Computed values

Q: What does LDA give for a 2D slab of NbS₂Cl₂ (on the lattice of NbS2Br2)?
A: The computed band gap is 1.5 eV.

Q: What does MS2 give for GaAl3O6 in R3?
A: The computed band gap is 5.2 eV.
In experiments on GaAl3O6 (alloy, R-3c), the band gap is 7.88 eV (film, XPS energy-loss onset).

Q: What does r2SCANh give for Mg₂CdZnTe₄ in Cm?
A: The computed band gap is 2.4 eV.

Q: What does LDA give for Hf₂Nb₃ in Fmmm (+0.75% biaxial strain in the (100) plane)?
A: The computed band gap is 0.0 eV.

Task: estimate the PBE result for InGaZnO4 in R3m (+2% biaxial strain in the (0001) plane, other dimensions held).
Answer: computed band gap 1.1 eV
Experiment gives unstrained InGaZnO4 (R-3m) a band gap of 3.5 eV (single crystal).

Task: estimate the r2SCAN result for Ta₃VN₄O₄ in Cm (-1.5% uniaxial strain along [010]).
Answer: computed band gap 1.4 eV

Q: What does HSE06@PBE give for K₂TaNbO₆ in P4mm (+0.75% uniaxial strain along [100])?
A: The computed band gap is 3.5 eV.
Experiment gives unstrained KTa0.5Nb0.5O3 (alloy) a band gap of 3.6 eV.

Task: estimate the revPBE result for HfN in P63mc.
Answer: computed band gap 0.0 eV
When HfN (Fm-3m) is measured, the band gap is 0 eV (a metal, no gap).

Q: What does HSE06@PBE give for Mg₄SSe₃ in Pm?
A: The computed band gap is 3.7 eV.

Q: What does HSE06@PBE give for ilmenite LiNbO₃?
A: The computed band gap is 5.9 eV.
When LiNbO3 (R3c) is measured, the optical gap is 3.85 eV (single crystal, congruent composition, absorption edge at 322 nm).

Task: estimate the MS2 result for SnZnO₂ in P4mm.
Answer: computed band gap 1.5 eV

Task: estimate the r2SCAN result for PdAu in R-3m (+1.5% biaxial strain in the (10-10) plane).
Answer: computed band gap 0.0 eV

Task: estimate the LDA result for Ga₄Sb₃As in P4̄3m (-2% uniaxial strain along [001]).
Answer: computed band gap 0.0 eV
In the lab, unstrained GaAs0.25Sb0.75 (alloy, F-43m) shows a band gap of 0.68 eV (polycrystal, 300 K, optical).

Q: What does HSEsol give for a 2D slab of Pb₃Ge₅S₃Se₅?
A: The computed band gap is 1.2 eV.

Q: What does HSE06@PBE give for ZnSiN2 in P3m1 (+0.5% uniaxial strain along [0001])?
A: The computed band gap is 2.2 eV.

Q: What does HSE06@PBE give for Ga₄Al₂P₅Sb in Cm (+1.6% biaxial strain in the (010) plane, other dimensions held)?
A: The computed band gap is 1.2 eV.

Q: What does PW91 give for Fe₂Co₃Ni₃ in P4̄m2 (-3% biaxial strain in the (001) plane)?
A: The computed band gap is 0.0 eV.

Task: estimate the mBJ result for In₂GaAlO₆ in Cm (-3.6% biaxial strain in the (100) plane, other dimensions held).
Answer: computed band gap 3.9 eV

Q: What does HSE06 give for a 2D slab of Zr₂S₃Se?
A: The computed band gap is 1.6 eV.

Q: What does LDA give for Au₅Sn in R32 (-1.5% uniaxial strain along [1-100])?
A: The computed band gap is 0.0 eV.
In the lab, unstrained Au5Sn (R32) shows a band gap of 0 eV (a metal, no gap).

Q: What does GW (G₀W₀@PBE) give for beta-BeO (-2% biaxial strain in the (001) plane)?
A: The computed band gap is 10.2 eV.
Measurements on unstrained BeO (P63mc) find a band gap of 10.59 eV (ground-state structure, not zinc-blende; at Γ).

Q: What does PBEsol+D3 give for CdZn3S2Se2 in Cmm2?
A: The computed band gap is 1.5 eV.

Q: What does HSE06@PBE give for CdZnSeTe in P3m1 (+1.6% uniaxial strain along [11-20], other dimensions held)?
A: The computed band gap is 1.5 eV.

Q: What does HSE06@PBE give for Pb2ZrSnO6 in P4/mmm (on the lattice of Ba2ZrSnO6)?
A: The computed band gap is 3.5 eV.

Task: estimate the SCAN result for In₂Al₃NP₄ in Cm (+2% biaxial strain in the (010) plane, other dimensions held).
Answer: computed band gap 0.8 eV

Task: estimate the r2SCAN result for Cu8SbAs3 in Amm2 (-0.5% biaxial strain in the (010) plane).
Answer: computed band gap 0.0 eV

Q: What does PBEsol give for Ga2NP in P3m1 (-1.2% biaxial strain in the (0001) plane)?
A: The computed band gap is 0.0 eV.

Task: estimate the LDA result for InGa4As5 in I-4m2 (-3% biaxial strain in the (110) plane).
Answer: computed band gap 0.2 eV
Measurements on Ga0.8In0.2As (alloy, F-43m) find a band gap of 1.13 eV (film, 300 K, direct; epitaxial single crystal on (100) GaAs, n = 1e17-1e18 cm-3, electroreflectance).

Task: estimate the GW (G₀W₀@PBEsol) result for Ge₂SeS in Pmc2₁ (+2.4% biaxial strain in the (001) plane).
Answer: computed band gap 1.5 eV
Measurements on unstrained Ge2SeS (alloy, Pnma) find a band gap of 1.28 eV (optical absorption).

Task: estimate the PBEsol result for a 2D slab of InSe.
Answer: computed band gap 1.7 eV

Task: estimate the mBJ result for LaYO₃ in P3m1 (+4.5% biaxial strain in the (10-10) plane).
Answer: computed band gap 4.9 eV

Q: What does PW91 give for InGa2BN4 in P3m1?
A: The computed band gap is 0.9 eV.